Computed values

Q: What does PET-OMat-S+D3(BJ) (machine-learned potential) give for ordered CdSe0.25Te0.25S0.5 in Amm2, #38 (ε_biax = -1.6% in the (100) plane)?
A: The V/N is 28 Å3/atom.

Q: What does PET-OMat-S (machine-learned potential) give for As2 F2 Fe1 O8 V1 in P-1, #2?
A: The V/N is 13 Å3/atom.

Task: estimate the r2SCAN result for Hf4Zr2FeAs2 in Amm2 (-2% uniaxial strain along [010]).
Answer: V/N 19 Å3/atom

In the lab, Rb2O (Fm-3m) at ambient pressure shows a volume of 25.52 Å³/atom (diffraction).
Q: What does WC give for antifluorite Rb2O in Fm-3m (at 1 GPa)?
A: The V/N is 24 Å3/atom.

Experiment gives unstrained TiAl2 (Cmmm) a volume of 16.09 Å³/atom (diffraction).
Task: estimate the PBEsol result for the Ti-Al compound TiAl2 in I4_1/amd, #141 (ε_biax = -1.6% in the (100) plane).
Answer: V/N 15 Å3/atom

Task: estimate the PBEsol result for GeSnSTe in I-4m2.
Answer: V/N 25 Å3/atom

Task: estimate the PET-OMat-S (machine-learned potential) result for Au1 Co1 In6 Ni1 Pd1 in Pm, #6 (ε_biax = +1.5% in the (001) plane).
Answer: V/N 20 Å3/atom

Q: What does PET-OMAD-S (machine-learned potential) give for As1 In3 Sb2 in P-3m1, #164?
A: The V/N is 26 Å3/atom.

Task: estimate the SevenNet-l3i5 (machine-learned potential) result for the V-W compound V5W3 in P4/mmm, #123.
Answer: V/N 14 Å3/atom

Task: estimate the HSE06 result for Rb2KAu3Bi2 in R-3m.
Answer: V/N 35 Å3/atom

Q: What does PBEsol give for C1 Cu1 N1 Se1 in P6_3mc, #186?
A: The V/N is 19 Å3/atom.

Task: estimate the r2SCAN result for PSeO in I4/mmm.
Answer: V/N 15 Å3/atom

Measurements on unstrained SrZrO3 (Pnma) find a volume of 13.79 Å³/atom (diffraction).
Q: What does HSE06 give for SrZrO3 in Pnma (+2.4% uniaxial strain along [100])?
A: The V/N is 14 Å3/atom.

When ZrSi2 (Cmcm) is measured, the volume is 16.79 Å³/atom (diffraction).
Task: estimate the PET-OMat-S (machine-learned potential) result for ZrSi2 (zirconium silicide) in P6_222, #180.
Answer: V/N 17 Å3/atom

Q: What does r2SCAN give for Pt3Rh2Al in Cmmm?
A: The V/N is 14 Å3/atom.

Measurements on GeS (Pnma) find a volume of 20.48 Å³/atom (diffraction).
Task: estimate the PET-OMat-S (machine-learned potential) result for cubic GeS in Fm-3m, #225.
Answer: V/N 20 Å3/atom